Simulation summary

## rhombohedral RuPdSi₄ [R3̄m]
r²SCAN results
density of states within about 0.2 eV of the Fermi level: 0.343 states/eV per atom

## rhombohedral Mg₂AgO₆Br [R3]
SCAN results
density of states within about 0.2 eV of the Fermi level: 0.886 states/eV per atom

## monoclinic Ca₂La₂Pd₂CuAg [Cm]
HSE12s+SOC results
density of states within about 0.2 eV of the Fermi level: 0.575 states/eV per atom

## hexagonal SrAuAs [P6̄m2], +2.4% biaxial strain in the (0001) plane, other dimensions held
r2SCAN+SOC results
density of states within about 0.2 eV of the Fermi level: 0.149 states/eV per atom

## tetragonal iridium(IV) selenide [P4₂/mnm]
SCAN results
density of states within about 0.2 eV of the Fermi level: 1.079 states/eV per atom

## URhAl [P-62m]
HISS results
density of states within about 0.2 eV of the Fermi level: 0.434 states/eV per atom
spin polarisation near the Fermi level: 11.92 %
largest spin moment on one atom: 1.982 μB
measured: ordered moment = 0.94 μB (ZrNiAl type, for U, polarized neutron diffraction)

## hexagonal Li₄IrAuIn₂ [P6̄m2]
HSE06 results
remark: doubtful
density of states within about 0.2 eV of the Fermi level: 0.339 states/eV per atom

## monoclinic SrMg₅Sn₂O [Cm]
r²SCAN results
density of states within about 0.2 eV of the Fermi level: 0.265 states/eV per atom

## monoclinic FeCoNi₂B₄ [Pm], +3% uniaxial strain along [100]
r²SCAN results
density of states within about 0.2 eV of the Fermi level: 0.425 states/eV per atom
energy relative to the unstrained cell: 7.568 meV/atom
uniaxial stress, positive in tension: 10.03 GPa

## tetragonal MoNi₄ [I4/m], +1.5% uniaxial strain along [110]
SCAN+rVV10 results
density of states within about 0.2 eV of the Fermi level: 0.959 states/eV per atom

## cubic MoMnFeAl [F4̄3m]
PBEsol results
density of states within about 0.2 eV of the Fermi level: 0.411 states/eV per atom
mean Fermi velocity: 2.054 10⁵ m/s
shear modulus (Hill average): 127.1 GPa
Young's modulus (Hill average): 326.1 GPa
elastic constant C11: 422.2 GPa
elastic constant C12: 164.3 GPa

## tetragonal UNi₂P₂ [I4/mmm], +0.75% uniaxial strain along [110]
PBEsol results
remark: doubtful: the average over energy may be far from the value at the Fermi level itself, and can even change the other way
density of states within about 0.2 eV of the Fermi level: 1.313 states/eV per atom

## rhombohedral Sb₃S₄ [R3̄m]
LDA results
density of states within about 0.2 eV of the Fermi level: 0.370 states/eV per atom

## tetragonal Sr₂Co₂O₅ [P4/mmm]
r²SCAN results
density of states within about 0.2 eV of the Fermi level: 0.706 states/eV per atom
spin polarisation near the Fermi level: -77.06 %
largest spin moment on one atom: 2.619 μB
measured: SrCoO2.5 (Ima2): ordered moment = 3.12 μB (for Co, give or take 0.13, the larger of two, on the octahedral site, at 10 K, by neutron diffraction, on a powder)

## Fe4Al [I4/m]
PBEsol results
remark: doubtful
density of states within about 0.2 eV of the Fermi level: 0.880 states/eV per atom

## monoclinic ScHfAu₄ [C2/m], +4.5% shear strain between [001] and [010]
r2SCAN-L results
density of states within about 0.2 eV of the Fermi level: 0.229 states/eV per atom

## cubic TaCo₂ [Fd3̄m], -4.5% uniaxial strain along [111]
PBEsol results
density of states within about 0.2 eV of the Fermi level: 1.405 states/eV per atom
spin polarisation near the Fermi level: -19.82 %
largest spin moment on one atom: 0.494 μB
energy relative to the unstrained cell: 34.21 meV/atom
uniaxial stress, positive in tension: -20.16 GPa

## SnTi3C2Se2 [P3m1], at 4 GPa
N12 results
density of states within about 0.2 eV of the Fermi level: 0.380 states/eV per atom

## cubic LaO₂ [Fm3̄m]
WC results
remark: doubtful: a missing or small moment may come from starting with too little spin, or none
density of states within about 0.2 eV of the Fermi level: 1.829 states/eV per atom
mean Fermi velocity: 1.708 10⁵ m/s
energy relative to the C2/m structure: 287.4 meV/atom

## cubic NbV₄Co [F4̄3m]
r²SCAN results
density of states within about 0.2 eV of the Fermi level: 0.783 states/eV per atom
spin polarisation near the Fermi level: 16.30 %
largest spin moment on one atom: 1.964 μB

## orthorhombic Co₂NiAgAl₄ [Pmm2], on the lattice of Co2NiCuAl4
PBEsol results
density of states within about 0.2 eV of the Fermi level: 0.434 states/eV per atom
shear modulus (Hill average): 91.91 GPa
Young's modulus (Hill average): 241.4 GPa
Poisson's ratio (Hill average): 0.313
longitudinal speed of sound in a polycrystal: 6.984 km/s
transverse speed of sound in a polycrystal: 3.641 km/s

## tetragonal ordered Ta₀.₅Nb₀.₅Se₄ [P422]
TPSS results
density of states within about 0.2 eV of the Fermi level: 0.254 states/eV per atom

## Sr4In2Ge2BiAs [Pm]
PBEsol results
density of states within about 0.2 eV of the Fermi level: 0.117 states/eV per atom

## monoclinic PtPd₃Ge₄ [Pm]
PBEsol results
density of states within about 0.2 eV of the Fermi level: 0.257 states/eV per atom